First-principles data

[HSE06@PBE] CdPb₃O₄, 2D sheet: calculated band-gap energy = 3.21 eV
[PBE] Na3PS4 in I-42m: calculated band-gap energy = 2.70 eV [experiment: Na3PS4 (P-421c): band gap = 4.05 eV (powder, UV-vis diffuse reflectance)]